Computed values

When hexagonal Zr4C2AsSe (space group P-6m2) is calculated with HSE06, the atomic volume is 16.2 Å³ per atom. When double perovskite LiLa2NbO6 ((001) plane strained biaxially by -2.4%) is calculated with r2SCAN, the atomic volume is 12.5 Å³ per atom. When trigonal KIrSe2 (space group P-3m1) is calculated with Hartree-Fock+SOC, the atomic volume is 24.9 Å³ per atom. We ran PBEsol on hexagonal HfRhGa (space group P-62m) and found that its atomic volume is 16.2 Å³ per atom. When Hg4Se3Te (space group R3m) is calculated with PBEsol, the atomic volume is 30.4 Å³ per atom. When tetragonal TiVSi (space group P4/nmm) is calculated with HSE06, the atomic volume is 14.2 Å³ per atom. When orthorhombic La2YBiO4Te2 (space group Amm2) is calculated with PBEsol, the atomic volume is 20.4 Å³ per atom. In experiments on unstrained AgAlS2 (I-42d), the volume is 20.80 Å³/atom (diffraction). We ran PBEsol+D3 on chalcopyrite AgAlS2 ((100) plane strained biaxially by +1%) and found that its atomic volume is 20.6 Å³ per atom. We ran PBEsol on rhombohedral KNdO2 (space group R-3m) and found that its atomic volume is 16.9 Å³ per atom. We ran HSE06 on orthorhombic ZrHf2S (space group Cmcm) and found that its atomic volume is 19.0 Å³ per atom. When Sc8In2AlGa (space group Imm2) (+3% biaxial strain in the (100) plane) is calculated with r2SCAN, the atomic volume is 22.8 Å³ per atom. In experiments on CoPt3 (Pm-3m), the volume is 14.06 Å³/atom (diffraction). We ran HSE06 on CoPt3 (space group Pm-3m) and found that its atomic volume is 14.6 Å³ per atom.